Computed values

r2SCAN gives trigonal As1 N1 O1 Th2 in P3m1, no. 156 a density of 9.48 g/cm³ and a cohesive energy of 7.02 eV/atom. r2SCAN gives tetragonal H2 Ni1 O3 Sr3 in P4/mmm, no. 123 a calculated band gap of 1.5 eV. Measurements on B2 Ba1 O6 Zr1 (R3c) find a volume of 13.07 Å³/atom (diffraction). HSE06 gives rhombohedral B2 Ba1 O6 Zr1 in R-3m, no. 166 a volume of 13 Å³/atom. PBE predicts that Cs2Pd3Se4 in Fmmm has a formation energy of -0.8 eV/atom. r2SCAN gives rhombohedral Cu5 Ni3 O8 in R-3m, no. 166 a largest atomic moment of 1.06 μB, a magnetisation of 0.07 T, a size of the spin polarisation at Fermi level of 99 % and a lead of parallel spins over the best other order of -31 meV per magnetic atom. r2SCAN predicts that orthorhombic La1 Na1 O6 Ti2 in Imm2, no. 44 has a volume of 12 Å³/atom. r²SCAN+U+rVV10 gives SrCoI4 in I41/a a volume of 37 Å³/atom. r2SCAN predicts that orthorhombic Au4 Ca1 In2 in Fmmm, no. 69 has a density of 12.00 g/cm³, an energy above competing phases of 118 meV/atom, a cohesive energy of 3.32 eV/atom and a states at Fermi level of 0.33 per eV per atom. r2SCAN gives trigonal N2 Sr1 Zn2 in P-3m1, no. 164 a density of 6.10 g/cm³, an energy above competing phases of -24 meV/atom and a cohesive energy of 3.29 eV/atom. r2SCAN gives a (221)-oriented L12 Mg3In surface in Pm-3m, no. 221 a surface energy of 0.7 J/m2. HSE06 predicts that orthorhombic F1 K2 O5 V1 in Pnma, no. 62 has a calculated band gap of 4.5 eV. PBE predicts that GdPdIn in P-62m has a density of 9.23 g/cm³, an energy above competing phases of -48 meV/atom, a cohesive energy of 4.05 eV/atom and a states at Fermi level of 0.89 per eV per atom. r2SCAN predicts that tetragonal Rh1 Si1 Th1 in I41md, no. 109 has a density of 9.64 g/cm³, an energy above competing phases of 17 meV/atom, a cohesive energy of 6.38 eV/atom and a states at Fermi level of 0.67 per eV per atom. DD-r²SCANH with spin-orbit coupling predicts that orthorhombic Cd1 Na1 O2 Rb1 in Pnma, no. 62 has an excess of the least direct gap over the band gap by DD-r2SCANH of 0.00 eV. LDA force theorem, mean field gives hexagonal Co1 Cs1 Fe1 O4 in P63, no. 173 (transition: Curie) a mean-field Curie temperature by the force theorem of 2579 K. PBE gives orthorhombic Er1 Ir2 Si1 in Pnma, no. 62 a formation energy of -0.9 eV/atom. r2SCAN gives monoclinic Na1 Se4 Ti2 V1 in C2/m, no. 12 a volume of 20 Å³/atom. r2SCAN predicts that monoclinic Cu1 Nd1 Se2 in P21/c, no. 14 has a formation energy of -1.5 eV/atom. PBE predicts that Ti2TaTe2 in I4/mmm has a magnetic moment of 0.0 μB/atom. r²SCAN+U gives orthorhombic Nb1 O8 V3 in Immm, no. 71 a largest atomic moment of 1.42 μB, a magnetisation of 0.37 T and a lead of parallel spins over the best other order of 6 meV per magnetic atom. r2SCAN predicts that tetragonal As2 Mn2 Tl1 in I4/mmm, no. 139 has a formation energy of -0.3 eV/atom. Measurements on Na2 O3 Te1 (P21/c) find a volume of 14.67 Å³/atom (diffraction). r2SCAN gives hexagonal Na2 O3 Te1 in P63, no. 173 a volume of 15 Å³/atom. r2SCAN predicts that orthorhombic Mg1 Mn2 Ni3 Si3 in Pnma, no. 62 (remark: the magnetic order is undecided) has a largest atomic moment of 3.41 μB, a magnetisation of 0.66 T, a size of the spin polarisation at Fermi level of 15 % and a lead of parallel spins over the best other order of 2 meV per magnetic atom. Experimentally, Bi1 Cl3 (phase not stated) has a formation enthalpy of -379.1 kJ/mol (298 K). r²SCAN+D4 gives orthorhombic Bi1 Cl3 in Cmcm, no. 63 a formation energy of -1.2 eV/atom.